Task: estimate the DFT-PBEsol result for rhombohedral Al4C3 in R-3m (+3% uniaxial strain along [11-20]).
Answer: volume 11.7 Å³/atom
Measurements on unstrained Al4C3 (R-3m) find a volume of 11.42 Å³/atom (diffraction).

Q: What does DFT (LDA) give for Sn2C in Fm-3m, No. 225?
A: The formation energy is 1.63 eV/atom.